First-principles data

Q: What does MACE-MPA-0 (machine-learned potential) give for Li₃SbS₃ (#148) (biaxial ε∥ = +2%, (0001) plane)?
A: The strain energy per atom is 2.772 meV per atom and the average in-plane stress (σxx + σyy)/2 (tensile > 0) is 1.017 GPa.

Q: What does optB88-vdW give for Sc₆Ru₄FeCo (#123) (+3% strain along the [100] axis, no transverse cell relaxation)?
A: The DOS within ~0.4 eV of EF is 0.876 states/eV per atom, the spin polarization around the Fermi energy is -22.60 % and the largest atomic spin magnetic moment is 1.746 μ_B.

Q: What does optPBE-vdW give for Y₅As (#166)?
A: The calculated band gap is 0.0 eV.

Q: What does PBEsol+DMFT give for MnFe5Ni6 (Cmmm)?
A: The maximum PM-phase persistent d-shell moment is 3.076 μ_B and the largest equal-time local magnetic moment of any d shell is 3.361 μ_B.

Task: estimate the r2SCAN result for Sn₄SSe₂Te (#160).
Answer: enthalpy of formation -0.4 eV per atom

Q: What does r2SCAN+D3(BJ) give for 2H-NbSe₂ (#194)?
A: The volume per atom is 22 Å3/atom.
Experimentally, NbSe2 (P63/mmc) has a volume of 21.44 Å³/atom (diffraction).

Task: estimate the MACE-MPA-0 (machine-learned potential) result for Ti₂Ta₅ (#166).
Answer: single-crystal elastic constant C44 19.64 GPa, VRH Poisson's ratio 0.422, longitudinal wave velocity of the polycrystalline aggregate 3.774 km s⁻¹, isotropic aggregate VS 1.385 km s⁻¹ and θD from elastic constants 179.1 K

Q: What does LDA+SOC give for Fe₃Pt₂Co₅ (#123)?
A: The net magnetization is 1.7 μB/atom.

Q: What does WC give for Co3Cu (P-6m2)?
A: The DOS within ~0.2 eV of EF is 0.983 states/eV per atom, the average Fermi velocity is 2.771 10⁵ m/s, the spin polarization around the Fermi energy is -65.48 % and the largest atomic spin magnetic moment is 1.554 μ_B.

Task: estimate the MACE-MPA-0 (machine-learned potential) result for B₅NAs₂Sb₂ (#160).
Answer: volume per atom 15 Å3/atom

Q: What does MACE-MPA-0 (machine-learned potential) give for AlPb₂TaO₆ (#225)?
A: The frequency of the lowest Γ-point optical mode (negative values denote imaginary frequencies) is 20.41 1/cm.

Q: What does r2SCAN give for Ga₂NP (#8)?
A: The enthalpy of formation is -0.4 eV per atom.